DFT results

Within PBEsol, ordered Hg₀.₂₅Zn₀.₇₅Te in P4̄3m, no. 215 is found to have a volume of 29.4 Å³/atom.
Within r²SCAN, niobium chromium carbide (Nb₃CrC₄) in Pm3̄m, no. 221 (under biaxial strain of -1% in the (001) plane) is found to have a volume of 10.7 Å³/atom.
intermetallic Nb₄W₃Mo₂ in P3̄m1, no. 164 was studied in r²SCAN, where its volume equals 16.7 Å³/atom.
Within LDA, AlBNP in P3m1, no. 156 (under an applied pressure of 15 GPa) is found to have a volume of 10.4 Å³/atom.
Within PBEsol, ordered Sr₂.₅Ca₀.₅Ag₂In in C2/m, no. 12 is found to have a volume of 28.7 Å³/atom.
Within PBEsol, intermetallic TaCo₃Zn₂ in P4/mmm, no. 123 is found to have a volume of 12.2 Å³/atom.
Sn₂ZrS₃Se₃ in P3m1, no. 156 (+0.75% [112̄0] uniaxial strain) was studied in r²SCAN+D3(BJ)-ATM, where its volume equals 24.8 Å³/atom.
NiAs-type ScTe was studied in PET-OMAD-S (machine-learned potential), where its volume equals 24.5 Å³/atom.
Within r²SCAN, intermetallic La₂ScAg₃ in P4/mmm, no. 123 is found to have a volume of 24.8 Å³/atom.
Within HSE06, intermetallic InAuNiSn in P3m1, no. 156 is found to have a volume of 19.6 Å³/atom.
Within HSEsol, PbP₂O₆ in C2/m, no. 12 is found to have a volume of 14.6 Å³/atom. Experiment gives PbP2O6 (P21/c) a volume of 13.91 Å³/atom (diffraction).
Within PBEsol, lithium bismuth titanium oxide (LiBiTi₂O₆) in P4mm, no. 99 is found to have a volume of 12.4 Å³/atom.